Computed values

DFT-PBEsol predicts that Ca5Cd4Al (P4/mmm) (remark: without LO-TO splitting) has a highest phonon wavenumber at q = 0 (without LO–TO splitting) of 220 cm^-1. WC predicts that Hf2RuAl3 (P63/mmc) has a calculated E_gap of 0.00 eV. OFR2 predicts that Sc2OsNi (P4/mmm) (remark: doubtful) has an electronic DOS in a window of about ±0.2 eV centered on the Fermi energy of 0.358 states/eV per atom. DFT (LDA) gives Pt5Cu (P4/mmm) (remark: doubtful: it includes the strain energy of another functional's geometry) an energy relative to the Cmmm phase of 34.08 meV per atom. Experiment gives Br (Cmce) a = 6.67, b = 4.48, c = 8.72 Å (123 K, diffraction, on the paper's own axes) and a density of 3.937 g/cm³ (solid, solid at melting point). r2SCAN+D3(BJ) gives Br (Cmce) a unit-cell edge length a of 6.849 angstrom, a unit cell dimension b of 4.190 angstrom, a unit-cell parameter c of 8.684 angstrom, a density of 4.260 g cm⁻³, a nearest-neighbor distance averaged over all atoms of 2.354 angstrom and a minimum pair distance r_min around Br sites of 2.354 angstrom. DFT-PBEsol predicts that Cs6RbKCu4P4 (Cm) has a calculated lowest direct band-gap energy E_dir of 0.907 eV. DFT (r2SCAN) predicts that Pd3In2 (P-3m1) has an E_form of -0.43 eV atom⁻¹. PBEsol+D3(BJ) predicts that CO2 (P42/mnm) has a conduction-band effective mass of 0.73 m₀. rVV10 predicts that Sn2CdO2I2 (C2/m) has a directional harmonic mean hole mass ⟨1/mh*⟩⁻¹ of 0.966 m₀, a polycrystalline shear modulus in the Voigt-Reuss-Hill approximation of 14.09 GPa, an aggregate Young's modulus Y (VRH) of 36.46 GPa and an isotropic Poisson ratio (VRH) of 0.294. TM gives Ca2SiSe4 (P21/m) (remark: doubtful: it includes the strain energy of another functional's geometry) an E_form of -1.36 eV atom⁻¹. DFT (r2SCAN) gives SiGe3 (P3m1) a density of 4.631 g cm⁻³, a nearest-neighbor distance averaged over all atoms of 2.421 angstrom, a unit-cell edge length a of 3.957 angstrom, a unit-cell parameter c of 13.01 angstrom and an average of the 4 shortest interatomic distances from the Si site of 2.404 angstrom. PET-OMAD-S+D3(BJ) (machine-learned potential) predicts that Cd6S2SeTe3 (Cm) (remark: without LO-TO splitting) has a highest phonon wavenumber at q = 0 (without LO–TO splitting) of 281 cm^-1. DD-PBE0 predicts that PbClI (C2/m) has a calculated lowest direct band-gap energy E_dir of 3.775 eV. MACE-MPA-0 (machine-learned potential) gives Mn4GaGe3 (R3) (+1.2% biaxial strain in the (10-10) plane) a mean atomic volume of 13.9 A^3/atom. WC predicts that Ti2Fe3Al (P4/mmm) (remark: doubtful: the average over energy may be far from the value at the Fermi level itself, and can even change the other way) has an electronic DOS in a window of about ±0.2 eV centered on the Fermi energy of 0.959 states/eV per atom. rSCAN gives PbZrP2O8 (C2/m) (on the lattice of BaZrP2O8) (remark: doubtful) a conduction-band effective mass of 1.32 m₀.